compound; symmetry; case; experiment; theory; remark; result
NbW2C3; No. 189; at 10 GPa; -; r2SCAN+rVV10; -; mean density of states in a window of roughly ±0.2 eV centred on EF 0.390 states/eV per atom
NaBiSe2; No. 74; -; NaBiSe2 (NaCl type, disordered cations, Fm-3m): density 6.4 g/cm³ (powder, pycnometer); DFT (PBE); -; "theoretical density 6.011 g/cc; mean nearest-neighbour (NN) spacing 2.968 Å; lattice constant a 8.406 Å; b lattice parameter 12.10 Å; cell parameter along the c axis 8.473 Å"
Cd5HgS6; No. 156; -; -; HSE06+D3(BJ)-ATM; -; theoretical energy gap 1.70 eV
Pt2Ni3; No. 139; -; -; SevenNet-0 (machine-learned potential); -; atomic volume 13.0 A^3/atom
BaAl2SnO6; No. 123; at 1.5 GPa; -; AM05; -; atomic volume 10.8 A^3/atom
GaAlO3; No. 8; -; -; r2SCAN meta-GGA; -; "theoretical density 4.821 g/cc; mean nearest-neighbour (NN) spacing 1.824 Å; lattice constant a 12.04 Å; b lattice parameter 2.975 Å; cell parameter along the c axis 5.737 Å; β angle of the conventional unit cell 103.9 deg"
SnS2; No. 205; -; -; PET-OMat-S (machine-learned potential); -; atomic volume 21.8 A^3/atom
MgSnN2; No. 156; in the MgGeN2 lattice; -; PET-OMat-S (machine-learned potential); -; lowest optical phonon frequency at Γ (imaginary shown as negative) 99.51 cm^-1
HfSiC2; P63mc; -; -; PET-OMat-S (machine-learned potential); -; bulk modulus B0 157 GPa
Nb3PtSi4; No. 6; -; -; DFT (PBEsol); -; atomic volume 15.1 A^3/atom
NaBiZr2O6; No. 225; -; -; MACE-MPA-0 (machine-learned potential); -; "polycrystalline longitudinal sound velocity 6.454 km s⁻¹; polycrystalline transverse sound velocity 3.251 km s⁻¹; θD from elastic constants 446.0 K"
NbSnS2Se2; No. 156; biaxial ε∥ = -1.6%, (0001) plane; -; rev-vdW-DF2; -; strain component in the direction normal to (0001) 0.948 %
Mo3VS7Se; No. 156; biaxial ε∥ = -1%, (0001) plane; -; DFT-LDA; doubtful; atomic volume 16.6 A^3/atom
rock-salt TiN; Fm-3m; +0.5% uniaxial strain along [001]; -; MEAM (force field); -; lowest optical phonon frequency at Γ (imaginary shown as negative) 440.3 cm^-1
In5AlP6; No. 8; +3% [001] uniaxial strain, lateral dimensions fixed; -; DFT (PBEsol); -; average electron effective mass 0.06 m_e
fluorite-type ScH2; No. 225; -; -; r2SCAN meta-GGA; -; "second-order elastic constant C44 86.95 GPa; Poisson's ratio νH in the Hill approximation 0.202; polycrystalline longitudinal sound velocity 8.397 km s⁻¹; polycrystalline transverse sound velocity 5.134 km s⁻¹; θD from elastic constants 809.8 K"
β-tridymite SiO2; -; -; SiO2 (rutile (stishovite), P42/mnm): highest zone-centre phonon 967 cm⁻¹ (Raman scattering); Vashishta (force field); without LO-TO splitting; highest optical phonon frequency at Γ 570 cm^-1
Na2Ti2Sb2O; No. 139; biaxial ε∥ = +2.4%, (110) plane; unstrained Na2Ti2Sb2O (I4/mmm): volume 20.40 Å³/atom (diffraction); DFT (PBE); -; atomic volume 21.4 A^3/atom
CrOI; -; two-dimensional (2D) nanosheet; -; HSE06 hybrid DFT; not the ground state; net spin moment 1.00 μB/atom
ordered Ge0.375Si0.625; No. 156; -; -; DFT (PBEsol); -; "lattice constant a 3.894 Å; cell parameter along the c axis 12.84 Å; theoretical density 3.528 g/cc; mean nearest-neighbour (NN) spacing 2.377 Å; minimum first-shell coordination distance d_min of Ge 2.393 Å; maximum first-shell bond length around germanium 2.466 Å"
Al2O3; R-3; -; "Al2O3 (R-3c): longitudinal speed of sound 10.7 km/s (ceramic, elastic shock wave velocity, density 3.92 g/cm3); Al2O3 (phase not stated): Poisson's ratio 0.22 (ceramic, 99.5% pure), transverse speed of sound 6.4025 km/s (polycrystal, 194.65 K, ultrasonic), Debye temperature 920 K"; CHGNet 0.3.0 (machine-learned potential); -; "second-order elastic constant C44 70.44 GPa; Poisson's ratio νH in the Hill approximation 0.253; polycrystalline longitudinal sound velocity 8.945 km s⁻¹; polycrystalline transverse sound velocity 5.145 km s⁻¹; θD from elastic constants 811.7 K"
SnS; No. 216; -; SnS (Pnma): volume 24.54 Å³/atom (diffraction); CHGNet 0.3.0 (machine-learned potential); -; atomic volume 33.6 A^3/atom
TaNbC; No. 164; biaxial ε∥ = -1.5%, (11-20) plane; -; optB86b-vdW; -; atomic volume 13.6 A^3/atom
ordered Ga0.5Al0.5Sb; No. 160; biaxial ε∥ = +1.2%, (0001) plane; -; PET-OMAD-S (machine-learned potential); -; "ΔE vs. the undeformed cell 2.752 meV/atom; half-trace of the in-plane stress tensor (compression negative) 1.250 GPa"